Calculated properties

Calculations on YBCO-124 (Ba2YCu4O8) with DFT-r2SCAN yield a mean atomic volume of 13.4 Å^3/atom. In the lab, it shows a volume of 13.49 Å³/atom (295 K, diffraction).

Calculations on tetragonal CaPt2In7 intermetallic (I4/mmm) with r²SCAN+rVV10 yield a mean atomic volume of 22.8 Å^3/atom.

Calculations on orthorhombic Zn2SiO5 (Imm2) with r²SCAN+rVV10 yield a mean atomic volume of 13.4 Å^3/atom.

With DFT-r2SCAN, we obtain for orthorhombic BaCo5P3 (barium cobalt phosphide) (Cmcm) a mean atomic volume of 13.7 Å^3/atom.

Calculations on orthorhombic MgCd2Se3 (magnesium cadmium selenide) (Imm2) with DFT-r2SCAN yield a mean atomic volume of 27.9 Å^3/atom.

Calculations on tetragonal CaSn3Te4 (calcium tin telluride) (P4/mmm) with r²SCAN+rVV10 yield a mean atomic volume of 31.9 Å^3/atom.

With r²SCAN+rVV10, we obtain for orthorhombic TaAsTe (Immm) a mean atomic volume of 20.9 Å^3/atom.

Calculations on tetragonal Rh2CrSn intermetallic (I4/mmm) with DFT-r2SCAN yield a mean atomic volume of 15.1 Å^3/atom.

Calculations on orthorhombic Sr3RhSn3 intermetallic (Imm2) with DFT-r2SCAN yield a mean atomic volume of 32.0 Å^3/atom.

Calculations on Li2SrSiS4 (I-42m) with DFT-r2SCAN yield a mean atomic volume of 20.5 Å^3/atom.

Calculations on orthorhombic Y3GaTe2 (yttrium gallium telluride) (Immm) with DFT-r2SCAN yield a mean atomic volume of 28.4 Å^3/atom.

With DFT-r2SCAN, we obtain for Ba3P6O6N8 (P-3) a mean atomic volume of 13.1 Å^3/atom. In the lab, it shows a volume of 13.03 Å³/atom (297 K, diffraction).

Calculations on orthorhombic Mg5In3 intermetallic (Fmmm) with DFT-r2SCAN yield a mean atomic volume of 22.4 Å^3/atom.

Calculations on tetragonal Cr5SiB2 (I4/mcm) with DFT-r2SCAN yield a mean atomic volume of 10.4 Å^3/atom.

Calculations on MnUO4 (Cmmm) with DFT-HSE06 yield a mean atomic volume of 13.1 Å^3/atom. In the lab, MnUO4 (Imma) shows a volume of 13.06 Å³/atom (diffraction).

Calculations on trigonal CsAsTeO6 (P312) with DFT-r2SCAN yield a mean atomic volume of 16.8 Å^3/atom.

With DFT-r2SCAN, we obtain for tetragonal Er2CoRu3Ge4 (erbium cobalt ruthenium germanide) (P-4m2) a mean atomic volume of 16.9 Å^3/atom.

Calculations on tetragonal Fe7Ga intermetallic (I4/mmm) with DFT-r2SCAN yield a mean atomic volume of 11.9 Å^3/atom.

Calculations on orthorhombic La2AgAuCd intermetallic (Cmmm) with DFT-r2SCAN yield a mean atomic volume of 27.0 Å^3/atom.

Calculations on trigonal Ca2SCl2 (P-3m1) with DFT-r2SCAN yield a mean atomic volume of 26.4 Å^3/atom.

Calculations on tetragonal Ti2N2F (I4/mmm) with DFT-r2SCAN yield a mean atomic volume of 10.5 Å^3/atom.

With DFT-r2SCAN, we obtain for Sc3RhO6 (R-3) a mean atomic volume of 11.6 Å^3/atom.

Calculations on orthorhombic YTl intermetallic (Cmcm) (without spin polarization) with DFT-r2SCAN yield a mean atomic volume of 28.4 Å^3/atom. In experiments on YTl (Pm-3m), the volume is 26.39 Å³/atom (diffraction).

Calculations on Li3Co2FeO6 (C2/m) with r²SCAN+U yield a mean atomic volume of 8.1 Å^3/atom.